Simulation summary

Formula; Symmetry; Case; Functional; Remark; Result; lab value
rhombohedral MoNi₂Si₃; No. 160; -; HSE06; -; volume per atom 13.5 Å^3/atom; -
tetragonal Mg₂GeSiAs₄; No. 82; -; CAM-B3LYP; -; lowest zone-center optical phonon frequency (negative if imaginary) 95.64 cm^-1; -
tetragonal Ga₃NAs₂; No. 119; -; LDA; -; calculated E_gap 0.00 eV; -
trigonal HfZr₂SnC₄; No. 156; -; r2SCAN; -; calculated E_gap 1.03 eV; -
monoclinic ScMo₅; No. 12; -; r2SCAN; -; lowest zone-center optical phonon frequency (negative if imaginary) 143.9 cm^-1; -
BaSi2; P4332; -; PET-OMAD-S (machine-learned potential); -; volume per atom 24.8 Å^3/atom; BaSi2 (P-3m1): volume = 25.20 Å³/atom (diffraction)
monoclinic Hf₂TaWS₄Se₄; No. 12; -; r²SCAN+D3(BJ); -; "ρ 7.460 g/cc; avg. NN distance r_NN 2.508 Å; unit-cell parameter a 12.19 Å; lattice parameter b 6.986 Å; c 8.578 Å; ∠(a, c) of the conventional cell 134.7 °"; -
Al4BAs3Sb2; R3m; -; PET-OMat-S (machine-learned potential); -; bulk modulus B 60 GPa; -
trigonal SrZnAsH; No. 156; -; PET-OMAD-S (machine-learned potential); -; highest Gamma-point phonon wavenumber of the calculated cell 1182 cm^-1; -
monoclinic HfV₄; No. 12; -; r2SCAN; doubtful: it relaxed to a cell whose proportions differ from the given one's by over 8%; volume per atom 15.1 Å^3/atom; -
cubic AgSn₂; No. 225; under biaxial strain of +1.6% in the (111) plane; PET-OMAD-S (machine-learned potential); -; "elastic strain energy -0.597 meV atom⁻¹; half-trace of the in-plane stress tensor (compression negative) 0.148 GPa"; -
orthorhombic Al₅P₃Sb₂; No. 44; -; PBEsol; -; bulk modulus B 70 GPa; -
KTlSi; P-6m2; -; PET-MAD-S 1.6 (machine-learned potential); -; volume per atom 32.0 Å^3/atom; -
rhombohedral VPbO₂; No. 166; ε_[112̄0] = -1%, uniaxial; PBEsol+DMFT; -; "long-time d-shell moment in the paramagnet (maximum over sites) 1.948 μ_B; largest instantaneous d-shell magnetic moment 2.161 μ_B"; -
HfSnPt2Se8; P2/m; +2.4% uniaxial strain along [100]; vdW-DF-cx; -; "elastic strain energy 3.610 meV atom⁻¹; applied uniaxial stress (σ > 0 for tension) 1.999 GPa"; -
trigonal palladium ditelluride; No. 164; -; LDA; -; electronic density of states near the Fermi level (within about 0.4 eV) 0.471 states/eV per atom; -
ScAgZnAl; F-43m; +3% biaxial strain in the (001) plane; OFR2; doubtful: the average over energy may be far from the value at the Fermi level itself, and can even change the other way; electronic density of states near the Fermi level (within about 0.2 eV) 0.319 states/eV per atom; -
LaYInGe; Amm2; -; PBEsol; -; "electronic density of states near the Fermi level (within about 0.4 eV) 0.767 states/eV per atom; highest Gamma-point phonon wavenumber of the calculated cell 176.7 cm^-1"; -
orthorhombic Ga₅BP₆; No. 25; -; PBEsol; -; bulk modulus B 93 GPa; -
orthorhombic Ta₂TiCN₂; No. 40; -; HSE06; -; electronic density of states near the Fermi level (within about 0.4 eV) 0.262 states/eV per atom; -
hexagonal SrPd₂In; No. 194; ε_[112̄0] = -0.5%, uniaxial; HSE06; -; lowest zone-center optical phonon frequency (negative if imaginary) 35.95 cm^-1; -
Mg6RhIn2; P-62m; -; HSE06; -; electronic density of states near the Fermi level (within about 0.2 eV) 0.278 states/eV per atom; -
tetragonal Mg₃Sc₄Ir; No. 123; -; SevenNet-l3i5 (machine-learned potential); -; lowest zone-center optical phonon frequency (negative if imaginary) 45.18 cm^-1; -
Ir6Cu3MgZn2; Cmm2; -; r²SCAN+rVV10+SOC; doubtful: it includes the strain energy of another functional's geometry; Ir₂CuZn–Ir₂CuMg mixing energy (P4mm endmembers as reference) -6.631 meV atom⁻¹; -